PBE+D3(BJ) gives a two-dimensional (2D) nanosheet of 10H-I2Pb (2-layer) a conduction band minimum below the vacuum level of 3.82 eV.

RPBE gives a C(Si)^{0} center in 2H-CSi ((0001) biaxial strain ε = -0.75%, 36-atom cell, C-rich limit) (remark: doubtful: it includes the strain energy of another functional's geometry) a formation energy E_f of 2.63 eV.

DFT (PBE) gives a Ti(i)^{0} center in rhombohedral BaO3Ti (space group R3m, No. 160) (35 atoms per supercell) (remark: doubtful: the moment doesn't fit the electron count, so bands are partly filled on this k-mesh) a net μ_spin per cell of 1.705 Bohr magnetons and a largest atomic spin magnetic moment of 0.610 Bohr magnetons.

optB88-vdW gives Cd6S4SeTe (space group Cm, No. 8) a volume of 23.0 Å³ per atom.

SevenNet-l3i5 (machine-learned potential) gives the ordered PdTe0.5Se1.5 (100) surface (space group P2_1, No. 4) (6.1 Å thick film) a surface energy of 0.16 J m⁻².

DFT-LDA gives an O(i)^{0} center in GeSiW (space group P4/nmm, No. 129) (24 atoms per supercell) a density of states N(E) averaged over approximately EF ± 0.4 eV of 0.339 states/eV per atom.

DFT-LDA gives the ordered Mg0.25Zn0.75O (010) surface (space group Cm, No. 8) (8.1 Å thick film) (remark: doubtful: it includes the strain energy of another functional's geometry) a surface energy of 1.32 J m⁻².

DFT-LDA gives a Si(Ga) center in BGaP2 (space group P-4m2, No. 115) (x_Si = 10%) a calculated widest DOS gap near the Fermi level EF of 0.272 eV and a calculated electronic gap between occupied and empty levels of 0.000 eV.

r2SCAN meta-GGA gives ordered SnS1.5Te0.25Se0.25 (space group R3m, No. 160) a volume of 25.5 Å³ per atom.

SevenNet-l3i5+D3(BJ) (machine-learned potential) predicts that alpha-quartz GeO2 (space group P3_221, No. 154) has a volume of 13.8 Å³ per atom. When GeO2 (P3221) is measured, the volume is 13.54 Å³/atom (298 K, diffraction).

DFT-LDA predicts that the rutile IrO2 (001) surface (4.8 Å thick film) has a surface energy of 3.51 J m⁻².

MACE-MPA-0 (machine-learned potential) predicts that a neutral Mn vacancy in CsMnI3 (space group P63/mmc) (30-atom cell, from the pure elements) (remark: doubtful) has a formation energy E_f of 1.15 eV.

HSE06@PBE predicts that the (001) surface of Na2Be2O3 (space group P21/c) (12.3 Å film) has an E_vac − E_VBM of 5.96 eV.

r2SCAN+D3(BJ) predicts that W2Mo2TeS3Se4 (space group Pm) has an average bond length from S to its 3 closest atoms of 2.406 angstrom and an average bond length from Te to its 3 closest atoms of 2.703 angstrom.

DFT-LDA predicts that GeSb2Se4 (space group R3m, No. 160) has a volume of 24.3 Å³ per atom.

DFT-LDA predicts that the B27 SiTi (010) surface (7.3 Å thick film) has a work function φ of 4.20 eV.